DFT results

tetragonal CoSb2 (cobalt diantimonide) (space group I4/mcm, tetragonal) / MACE-MPA-0 (machine-learned potential) (remark: without LO-TO splitting) / top zone-centre optical mode 147 cm⁻¹
orthorhombic HfPt5 (space group Cmmm, orthorhombic) / MACE-MPA-0 (machine-learned potential) (remark: without LO-TO splitting) / top zone-centre optical mode 163 cm⁻¹
tetragonal HfZr2Ru3 (space group P4/mmm, tetragonal), under uniaxial strain of -1.5% in the [001] direction / MACE-MPA-0 (machine-learned potential) (remark: without LO-TO splitting) / top zone-centre optical mode 246 cm⁻¹
hexagonal RbCsSc2S4 (space group P-6m2, hexagonal) / r²SCAN (remark: without LO-TO splitting) / top zone-centre optical mode 366 cm⁻¹
Nb4N5 (space group I4/m), +1.6% biaxial strain in the (001) plane, other dimensions held / r²SCAN (remark: without LO-TO splitting) / top zone-centre optical mode 615 cm⁻¹
MnFe2Ni (space group R-3m) / r²SCAN (remark: without LO-TO splitting) / top zone-centre optical mode 282 cm⁻¹
tetragonal MgAl2Se4 (space group I-42m, tetragonal) / PBEsol (remark: without LO-TO splitting) / top zone-centre optical mode 412 cm⁻¹
triclinic CsGaGeSeS3 (space group P1, triclinic) / PBEsol (remark: without LO-TO splitting) / top zone-centre optical mode 373 cm⁻¹
hexagonal BaF2 (barium fluoride) (space group P-62m, hexagonal) / r²SCAN (remark: without LO-TO splitting) / top zone-centre optical mode 348 cm⁻¹ [observed: BaF2 (fluorite, Fm-3m): highest zone-centre phonon = 240.9 cm⁻¹ (single crystal, 300 K, Raman spectroscopy)]
rhombohedral ZnHgSn2O6 (space group R3, rhombohedral) / SevenNet-l3i5+D3(BJ) (machine-learned potential) (remark: without LO-TO splitting) / top zone-centre optical mode 664 cm⁻¹
orthorhombic Mg2Rh3In (space group Cmmm, orthorhombic), under uniaxial strain of -0.75% in the [100] direction / HSE06 (remark: without LO-TO splitting) / top zone-centre optical mode 308 cm⁻¹
TaIr2Cu (space group I4/mmm), +1.6% biaxial strain in the (001) plane / PBEsol (remark: without LO-TO splitting) / top zone-centre optical mode 204 cm⁻¹